DFT results

GLLB-SC run on tetragonal gallium aluminum arsenide (GaAlAs2) in P-4m2 finished: theoretical energy band gap = 1.97 eV
PBEsol run on rhombohedral intermetallic CdTiBi2 in R3m finished: density = 8.585 g/cc, ⟨d_NN⟩ = 2.843 Å, lattice parameter a = 4.361 Å, c lattice constant = 20.37 Å, mean radius of the first coordination shell around the bismuth site = 3.154 Å
PBEsol+D3(BJ) run on Al4TeSeS2 in P3m1, P3m1 order with 0% unlike pairs finished: theoretical energy band gap = 0.29 eV
PBEsol run on 4H-germanium finished: atomic volume = 22.8 Å3/atom; vs experiment: Ge (Fd-3m): volume = 22.64 Å³/atom (298 K, diffraction)
GFN1-xTB (tight binding) run on rhombohedral Ge5Si9 in R3m, under uniaxial strain of +0.75% in the [0001] direction finished: CBM effective mass = 0.34 m_0
PBEsol run on ScInN2 in P4/mmm finished: atomic volume = 11.9 Å3/atom
PBEsol run on cubic mercury(II) fluoride, at p = 2.5 GPa (remark: doubtful) finished: orientationally averaged electronic relative permittivity ε_r,∞ = 3.891
rev-vdW-DF2 run on tetragonal nickel monoxide (NiO) in P4/nmm finished: density = 5.959 g/cc, ⟨d_NN⟩ = 1.901 Å, lattice parameter a = 3.717 Å, c lattice constant = 3.014 Å, mean bond length between the Ni site and its 4 nearest neighbours = 1.901 Å; vs experiment: NiO (Fm-3m): density = 6.67 g/cm³ (slightly nickel-deficient)
HSE03 run on AsSe3Sn, atomically thin sheet, +4.8% in-plane uniaxial strain perpendicular to the shortest lattice vector, other dimensions fixed finished: conduction band minimum below the vacuum level = 4.70 eV
LDA run on tetragonal lithium indium iron oxide (Li2InFeO4) in I-4m2 finished: DOS near E_F (about ±0.2 eV) = 0.561 states/eV per atom, near-E_F spin polarization = -74.80 %, maximum atom-resolved spin moment = 2.394 μB
PBEsol run on hexagonal magnesia (MgO) in P63/mmc finished: atomic volume = 17.9 Å3/atom; vs experiment: MgO (Fm-3m): volume = 9.31 Å³/atom (296 K, diffraction)
PET-OMAD-S+D3(BJ) (machine-learned potential) run on monoclinic scandium gallium aluminum nitride (Sc2Ga2Al3N7) in Cm, (001) plane strained biaxially by -2.4% finished: strain energy E_s = 18.14 meV/atom, direction-averaged in-plane stress σ_ip (positive for tension) = -13.57 GPa
AM05 run on hexagonal Ag6CSe in P-6m2, at p = 12 GPa finished: theoretical energy band gap = 0.00 eV
EAM (force field) run on orthorhombic intermetallic TiW2 in Fmmm finished: atomic volume = 16.4 Å3/atom
PBEsol run on tetragonal intermetallic Ca2CoAg in P4/mmm, (001) plane strained biaxially by -2% finished: magnetization M = 0.06 Bohr magnetons per atom
LAK run on monoclinic magnesium zinc vanadium fluoride (MgZnV2F10) in C2 finished: magnetization M = 0.29 Bohr magnetons per atom
rev-vdW-DF2 run on trigonal ClNPbZn in P3m1, (0001) plane strained biaxially by +1.5% finished: (0001) out-of-plane strain = -0.656 %
PBEsol run on InAlO3 in Pm-3m, at 2 GPa finished: DOS near E_F (about ±0.2 eV) = 0.253 states/eV per atom
PBE+D3(BJ) run on orthorhombic MoSSe3W in Pmn21, (010) plane strained biaxially by -0.5% (remark: doubtful) finished: CBM effective mass = 0.49 m_0
PET-MAD-S 1.6 (machine-learned potential) run on Li2In3Sn2Pb in Pmmm finished: atomic volume = 24.2 Å3/atom
LDA run on monoclinic osmium cobalt antimonide (OsCoSb4) in P2/m, (001) plane strained biaxially by +2% finished: longest center-to-vertex distance in the Sb coordination polyhedron = 2.938 Å, (001) out-of-plane strain = -0.849 %
r2SCAN run on cubic scandium indium nitride (Sc3InN4) in Pm-3m, at p = 15 GPa (remark: without LO-TO splitting) finished: ω_max(Γ) = 596 cm^-1
PBEsol run on hexagonal tantalum niobium molybdenum phosphide (TaNbMoP3) in P-6 finished: density = 8.508 g/cc, ⟨d_NN⟩ = 2.481 Å, lattice parameter a = 5.655 Å, c lattice constant = 3.262 Å, mean bond length between the Nb site and its 6 nearest neighbours = 2.503 Å
PBE run on MnSbSe2I in C2/m finished: atomic volume = 28.0 Å3/atom; vs experiment: volume = 27.15 Å³/atom (153 K, diffraction)
PBE+D3(BJ) run on HfSeTe in C2/m, -1.5% uniaxial strain along [010] finished: N(E_F) = 0.163 states/eV per atom, strain energy E_s = 1.540 meV/atom, uniaxial stress (+ tensile, − compressive) = -1.175 GPa
PBE run on tetragonal lead zirconium titanium oxide (Pb3ZrTi2O9) in P4mm finished: heat of formation = -2.35 eV per atom
revPBE run on Hf3TiN4 in Pm-3m finished: polycrystalline Poisson's ratio ν (Hill average) = 0.243, longitudinal wave speed c_L in a polycrystal = 6.380 km s⁻¹, polycrystalline shear wave velocity = 3.716 km s⁻¹, θ_D^el = 545.6 K
PBEsol run on YInN2 in P21/m, +1.5% biaxial strain in the (010) plane finished: theoretical minimum vertical band gap = 0.584 eV
PBEsol run on orthorhombic tungsten vanadium oxide (WVO4) in Cmmm, (001) plane strained biaxially by -2% finished: DOS near E_F (about ±0.2 eV) = 0.586 states/eV per atom
RPBE run on SrPbRu2O6 in I-42m finished: magnetization M = 0.36 Bohr magnetons per atom
PBE run on CaZrSb2 in R-3m finished: heat of formation = -0.81 eV per atom
SevenNet-0 (machine-learned potential) run on rhombohedral iron cobalt sulfide (Fe3Co3S8) in R-3m finished: heat of formation = -0.43 eV per atom